Calculated properties

orthorhombic ZnGeN₂ by PET-OMat-S (machine-learned potential) -> V/N 11.7 Å³/atom [experimental value: volume 11.40 Å³/atom (diffraction)]
cubic SrTaO₃ by DFT-PBEsol -> mass density 8.075 g cm⁻³, mean distance to the closest neighbouring atom 2.178 Å, cell parameter a 4.023 Å, average Ta-site bond length (6 nearest neighbors) 2.011 Å [experimental value: SrTaO3 (Pm-3m): a = 4.05 Å (film, 74 nm, FFT of cross-sectional TEM image)]
cubic perovskite BaZrO₃ by DFT-PBEsol -> ε(0) 72.1 [experimental value: static permittivity 36 (cubic perovskite, ceramic, 300 K, dielectric spectroscopy)]
alpha-Ga2O3 (space group R-3c) by HSE03 -> calculated minimum direct band gap 4.049 eV [experimental value: smallest direct gap 5.3 eV (α (corundum))]
AuP2Cl (space group Cmcm), at 1.5 GPa by DFT-PBE (remark: doubtful) -> DOS within ~0.2 eV of EF 0.312 states/eV per atom
Nb₄AlC₃ MAX phase, uniaxial [1-100] strain of -1.5% by PET-OMat-S (machine-learned potential) -> V/N 13.1 Å³/atom
In3Sc2N5 (space group R-3m) by DFT-PBEsol -> Voigt–Reuss–Hill shear modulus 110.2 GPa, VRH Young's modulus 276.8 GPa, single-crystal elastic constant C11 367.2 GPa, single-crystal elastic constant C12 109.4 GPa, single-crystal elastic constant C13 98.83 GPa
lead hafnium titanium oxide (Pb₃HfTi₂O₉) (space group Pmm2, orthorhombic) by SevenNet-l3i5 (machine-learned potential) -> incompressibility 65 GPa
Cu₃AsP₂Cl₂ (space group Fmm2, orthorhombic), at a pressure of 1.5 GPa by DFT-PBE -> longest As–X distance (X = first-shell neighbor) 2.291 Å, dilatation ΔV/V -3.032 %
iridium niobium sulfide (IrNbS) (space group Pmn2₁, orthorhombic), fixed IrSbS cell by HSE06@PBE -> calculated band-gap energy 1.02 eV
strontium lead ruthenium oxide (SrPbRu₂O₆) (space group Imm2, orthorhombic) by DFT-r2SCAN (remark: doubtful: it includes the strain energy of another functional's geometry) -> enthalpy of formation -1.64 eV per atom
wurtzite CdSe (space group P63mc), +1.5% biaxial strain in the (0001) plane by DFT-PBE -> V/N 30.3 Å³/atom [experimental value: unstrained CdSe (P63mc): volume 28.05 Å³/atom (diffraction)]
ordered Sn₀.₂Ge₀.₁Si₀.₇ (space group Imm2, orthorhombic) by MS2 -> enthalpy of formation 0.13 eV per atom
Fe-Co-Pd-Ni compound FeCoPdNi (space group Pmmm, orthorhombic), [001]–[100] shear strain: +1.2% by PET-OMat-S (machine-learned potential) -> elastic strain energy 0.623 meV atom⁻¹, shearing stress 1.352 GPa
Sc-Ti-Cu compound ScTiCu₂ (space group P4/mmm, tetragonal), ε_biax = -3.6% in the (001) plane by MACE-MPA-0 (machine-learned potential) -> elastic strain energy 14.71 meV atom⁻¹, average in-plane stress (tensile positive) -3.646 GPa
AgSn (space group Pm-3m) by vdW-DF-C09 -> DOS within ~0.2 eV of EF 0.348 states/eV per atom, Fermi-surface average of vF 12.24 10⁵ m/s, single-crystal elastic constant C11 75.97 GPa, single-crystal elastic constant C12 81.46 GPa
CdSnHg2Se4 (space group Pmmm) by DFT-PBEsol -> longest Se–X distance (X = first-shell neighbor) 2.905 Å
lanthanum indium nitride (LaIn₂N₃) (space group P-3m1, trigonal), ordered, space group P3m1, 17% unlike pairs by PBE+D4 (remark: doubtful: it includes the strain energy of another functional's geometry) -> ΔE relative to the P-3m1 ordered structure (33% unlike pairs) 31.14 meV atom⁻¹
CuAgBrI (space group R3m, rhombohedral) by MACE-MPA-0 (machine-learned potential) -> Voigt–Reuss–Hill shear modulus 8.12 GPa, VRH Young's modulus 22.56 GPa, single-crystal elastic constant C11 45.88 GPa, single-crystal elastic constant C12 24.86 GPa, single-crystal elastic constant C13 27.82 GPa, single-crystal elastic constant C33 55.56 GPa
ordered Ga₀.₅Al₀.₅P (space group P-4m2, tetragonal) by GFN1-xTB (tight binding) -> energy relative to the R3m ordering -3.847 meV atom⁻¹
lithium iron zinc arsenide (LiFe₂ZnAs₂) (space group P4mm, tetragonal), uniaxial [001] strain of -1% by DFT-PBE -> DOS within ~0.2 eV of EF 0.512 states/eV per atom, elastic strain energy 0.597 meV atom⁻¹, stress along the uniaxial loading direction (positive for tension) -1.558 GPa
Pt₂NCl (space group P-4m2, tetragonal), ε_biax = +1.6% in the (001) plane by DFT-PBEsol -> V/N 15.2 Å³/atom
InGaAl2O6 (space group R3), -2.4% biaxial strain in the (0001) plane by GW (G₀W₀@PBE) -> calculated band-gap energy 5.31 eV
Ni-Sn-Bi compound Ni₃Sn₂Bi₂ (space group C2/m, monoclinic), (001) plane strained biaxially by +4.5%, remaining dimensions unchanged by DFT-r2SCAN -> DOS within ~0.2 eV of EF 0.510 states/eV per atom, elastic strain energy 44.95 meV atom⁻¹, average in-plane stress (tensile positive) 7.402 GPa
BaIn4Sn3 (space group P4/mmm) by SCAN -> calculated band-gap energy 0.00 eV
InGa5As3Sb3 (space group Cm), +4.5% shear strain between [100] and [010] by DFT-PBEsol -> mean distance to the closest neighbouring atom 2.518 Å, minimum first-shell coordination distance d_min of Ga 2.442 Å, longest Ga–X distance (X = first-shell neighbor) 2.680 Å
CdZnSe2 (space group Pmn21) by PET-OMAD-S (machine-learned potential) -> V/N 25.1 Å³/atom
ordered MoS₀.₅Se₁.₅ (space group P-6m2, hexagonal) by PBE+D3(BJ) -> energy relative to the P3m1 ordering 1.147 meV atom⁻¹
rhombohedral BaTiO₃ (space group R3m, rhombohedral), ε_biax = -0.8% in the (10-10) plane by CHGNet 0.3.0+D3(BJ) (machine-learned potential) -> lowest q = 0 optical phonon frequency ν_opt (minus sign if imaginary) 85.35 cm^-1
tantalum titanium vanadium oxide (TaTiV₂O₈) (space group Cm, monoclinic) by DFT-PBEsol -> V/N 12.0 Å³/atom
ordered Si₀.₅Ge₀.₅ (space group R3m, rhombohedral) by GFN1-xTB (tight binding) (remark: without LO-TO splitting) -> maximum zone-center phonon frequency (no LO-TO splitting) 410 cm^-1 [experimental value: Si0.5Ge0.5 (diamond-type random alloy, Fd-3m): highest zone-centre phonon 490 cm⁻¹ (film, 300 K, Raman scattering)]
ordered W₀.₅Mo₀.₅C (space group Pmm2, orthorhombic), [100]–[010] shear strain: +2.25% by PET-OMat-S (machine-learned potential) -> elastic strain energy 4.008 meV atom⁻¹, shearing stress 5.287 GPa